Computed values

Formula	Space group	Case	Functional	Mean atomic volume [A^3/atom]	observed
tetragonal AlTe₄V	I4̄	-	PET-OMat-S (machine-learned potential)	34.4	-
trigonal trimagnesium diantimonide	P3̄m1	-	LDA	25.3	volume = 26.18 Å³/atom (diffraction)
Fe2O3	R-3c	-1.5% biaxial strain in the (0001) plane	MACE-MPA-0 (machine-learned potential)	10.7	unstrained Fe2O3 (C2/c): volume = 10.07 Å³/atom (293 K, diffraction)
orthorhombic CrMnSb₂	Pnnm	-	PBEsol	19.0	-
rhombohedral N₈Si₃Zr₃	R3	biaxial ε∥ = -2.4%, (0001) plane	PBEsol	11.2	-
orthorhombic C₄MnTm₂	Ibam	-	PBE	12.6	-
tetragonal ordered CdS₀.₅Se₀.₅	P4/mmm	biaxial ε∥ = +1%, (001) plane	PET-MAD-S 1.6 (machine-learned potential)	21.8	-
monoclinic ordered Cd₀.₇₅Zn₀.₂₅Se	Cm	-	LDA	25.9	-
trigonal CoCu₂Pt₃	P3m1	biaxial ε∥ = -3%, (112̄0) plane	PET-OMat-S (machine-learned potential)	13.4	-
YScInN3	Imm2	-	BLYP	13.6	-
monoclinic Co₄CuRu	C2/m	under uniaxial strain of -1.2% in the [100] direction	PBE	11.5	-
YbMn2Sb2	P-3m1	-2% biaxial strain in the (0001) plane	PBEsol	23.3	unstrained YbMn2Sb2 (P-3m1): volume = 26.35 Å³/atom (diffraction)
SnSiGe2	I-42d	-	GFN1-xTB (tight binding)	25.2	-
hexagonal Ag₃AsCa₃PSb	P6̄	biaxial ε∥ = -0.5%, (0001) plane	PBEsol	21.1	-
orthorhombic Au₄In₇Sb	Amm2	under uniaxial strain of -3% in the [010] direction	PET-OMAD-S (machine-learned potential)	23.5	-
monoclinic ordered Sn₀.₅Ge₀.₂₅Si₀.₂₅O₂	P2	-	r2SCAN+rVV10	10.0	-